VHfO4 (#7), +2% biaxial strain in the (001) plane by PBEsol => computed band gap 0.00 eV
AlGa2P2As (#156) by GW (G0W0 from PBE) => computed band gap 1.90 eV
wurtzite ZnS, -1.2% biaxial strain in the (0001) plane by HSE06@PBE => computed band gap 3.24 eV; vs measured: unstrained ZnS (2H, P63mc): band gap = 3.91 eV (2 K, gap at Gamma)
Al6CoRh5 (#65) by PBEsol => computed band gap 0.00 eV
BeHg3Zn2Te6 (Cm) by HSE06@PBE => computed band gap 0.88 eV
TiSnBa2O6 (#123) by HSE06 => computed band gap 3.05 eV
AlGa5AsSb5 (#8) by PBE => computed band gap 0.00 eV
Ti2CaPbO6 (#123), at 1.5 GPa by PBEsol => computed band gap 1.94 eV
GeSiO4 (#82) by LDA => computed band gap 4.50 eV
Zn2SeTe (#115), +2% uniaxial strain along [110], other dimensions held by HSE06@PBE => computed band gap 1.60 eV; vs measured: unstrained ZnSe0.5Te0.5 (alloy, F-43m): band gap = 2.3 eV
ZrSeTe (P-6m2), +2% uniaxial strain along [11-20], other dimensions held by PBE+D3(BJ) => computed band gap 0.00 eV
Mg2BaP2 (#164) by GW (G0W0 from PBEsol) => computed band gap 1.84 eV
Se (#152) by HSE06+D3(BJ) => computed band gap 1.09 eV; vs measured: band gap = 1.74 eV (hexagonal, 300 K)
Sb4Se3SI4 (Pm), +1% uniaxial strain along [100] by PBE+D3(BJ) => computed band gap 1.29 eV
ZnMgBa4As4 (#23), -1.5% biaxial strain in the (001) plane by HSE06@PBE (remark: doubtful: the step to a band edge, which was taken from another method's bands, may not hold here) => computed band gap 1.32 eV
AlGa3As4 (#156) by PBEsol => computed band gap 0.59 eV; vs measured: Ga0.75Al0.25As (alloy, F-43m): band gap = 1.81 eV (film, 300 K, direct, reflectivity)
Ge4S3Se5 (C2), +1% biaxial strain in the (001) plane by PBE0@PBE => computed band gap 3.48 eV
AuAg3I4 (#156), -1% biaxial strain in the (0001) plane by PBE0@PBE => computed band gap 2.54 eV
Zr2Cu (#12) by PBE => computed band gap 0.00 eV; vs measured: Zr2Cu (I4/mmm): band gap = 0 eV (a metal, no gap)
ScLuAl2O6 (P-3m1) by WC => computed band gap 3.66 eV
wurtzite AlN (#186), +3.6% shear strain between [0001] and [11-20] by HSE06@PBE => computed band gap 5.56 eV; vs measured: unstrained AlN (wurtzite, P63mc): band gap = 6.09 eV (single crystal, 10 K, spectroscopic ellipsometry and photoluminescence)
Cu2BaO2 (#141), -3% biaxial strain in the (100) plane by mBJ => computed band gap 1.43 eV
CaF2 (#26), +1.12% shear strain between [100] and [010] by revPBE => computed band gap 6.31 eV; vs measured: unstrained CaF2 (Fm-3m): band gap = 12.1 eV (bulk)
SnGe4SiN8 (#12), +1.2% biaxial strain in the (010) plane by HSE06@PBE => computed band gap 2.07 eV
Al2GaScN4 (#156) by GW (G0W0 from PBE) => computed band gap 3.93 eV
InSbSeTe2, 2D sheet, +1.5% biaxial strain in its plane by HSE06@PBE => computed band gap 0.94 eV
Ni4GeSi (#187), at 7.5 GPa by r²SCAN => computed band gap 0.00 eV
SnZrHfO6 (#156), at 5 GPa by r²SCAN+rVV10 => computed band gap 3.16 eV
Janus SnSSe (P3m1), -0.5% biaxial strain in the (0001) plane by HSE06 => computed band gap 1.41 eV; vs measured: SnSSe (alloy, P-3m1): band gap = 1.59 eV (nanostructure, diffuse reflectance)
HfTiSi2C4 (P3m1), +3% biaxial strain in the (0001) plane by GW (G0W0 from PBE) => computed band gap 1.62 eV
Mo4Se5Te3 (Pm) by HSE06@PBE => computed band gap 1.15 eV
GeSb2Se4, 2D sheet, +1% biaxial strain in its plane by LDA => computed band gap 0.00 eV